Computed values

| compound | symmetry | case | measured | method | remark | theoretical band gap [eV] |
|---|---|---|---|---|---|---|
| (110) Zr2Hf3CN4 surface | I4/mmm | 6.8-Å-thick slab | - | DFT-PBEsol | - | 0.0 |
| (100) CdK2Cl4 surface | C2/m | 5.7-Å-thick slab | - | DFT-HSE06 | - | 5.0 |
| Zn2ZrSc | Fm-3m | - | - | DFT-PBEsol | - | 0.0 |
| (001) Nb2Cu3O8 surface | P-1 | 17.3-Å-thick slab | Nb2Cu3O8 (P-1): band gap = 2.5 eV (film, 145 nm, 295 K, UV-vis absorption edge) | DFT-HSE06 | not the ground state | 3.0 |